Simulation summary

* ordered Zr0.5Ti0.5Se2 (P2/m, no. 10), (100) plane strained biaxially by -2.4%: r2SCAN+D3(BJ) lattice parameter a 6.161 angstrom, b 3.582 angstrom, cell parameter along the c axis 6.208 angstrom, crystal density 5.514 g cm⁻³, average distance from each atom to its closest neighbor 2.574 angstrom, min. Zr–1NN distance 2.646 angstrom
* LiPNF (R3m, no. 160): PBE+D3(BJ) average volume per atom 11.1 A^3/atom
* silver arsenide Ag3As (Pmm2, no. 25), (001) plane strained biaxially by -2%: r²SCAN density of states N(E) averaged over approximately E_F ± 0.2 eV 0.278 states/eV per atom, mean Fermi velocity ⟨v_F⟩ 8.344 10⁵ m/s, strain energy per atom 4.506 meV atom⁻¹, ⟨σ_∥⟩ (tension positive) -2.047 GPa
* NaScHf2O6 (I-42m), at 16 GPa: PBE average volume per atom 11.7 A^3/atom
* Hf2Ti3N5 (R-3m), -0.5% uniaxial strain along [0001]: MACE-MPA-0 (machine-learned potential) strain energy per atom 0.278 meV atom⁻¹, applied uniaxial stress (σ > 0 for tension) -1.697 GPa
* tantalum silicide TaSi (Cmmm, no. 65): PET-OMat-S (machine-learned potential) average volume per atom 15.9 A^3/atom
* wurtzite GaP, uniaxially strained by -1.2% along [11-20]: PBE (remark: without LO-TO splitting) highest optical phonon frequency at Γ 356 cm-1 [lab value: unstrained GaP (zinc blende, F-43m): highest zone-centre phonon = 367 cm⁻¹ (Raman spectroscopy)]
* ScInN2 (I41/amd): PET-OMAD-S (machine-learned potential) formation energy per atom -0.91 eV per atom
* barium bismuth tantalum oxide Ba2BiTaO6 (Pmm2, no. 25): PBE electron band mass 1.09 m_e
* GeSi5C6 (P3m1): PET-OMAD-S+D3(BJ) (machine-learned potential) incompressibility 214 GPa
* Hf3VSe8, sheet, +0.8% biaxial strain in its plane: revPBE (remark: doubtful) calculated bandgap 0.00 eV
* strontium tin titanium oxide SrSnTi2O6 (P4/mmm, no. 123), 8 GPa: PBEsol relative change in volume ΔV/V_0 -3.810 %
* c-Na3SbS4, uniaxially strained by +1% along [111]: MACE-MPA-0+D3(BJ) (machine-learned potential) average volume per atom 22.3 A^3/atom [lab value: unstrained Na3SbS4 (P-421c): volume = 23.39 Å³/atom (diffraction)]
* Ga2Al2N3As (Cm, no. 8): r²SCAN density of states N(E) averaged over approximately E_F ± 0.2 eV 0.088 states/eV per atom
* ordered W0.75Mo0.25S2 (Pmm2, no. 25), (010) plane strained biaxially by -0.8%: HSE06@PBE calculated bandgap 1.34 eV [lab value: W0.75Mo0.25S2 (alloy, P63/mmc): band gap = 2.27 eV (1 layer, 300 K, scanning tunnelling spectroscopy)]
* Sn2PbSi5 (Cmm2): PET-OMAD-S (machine-learned potential) lowest Γ-point phonon frequency excluding acoustic modes (imaginary reported as negative) 42.65 cm-1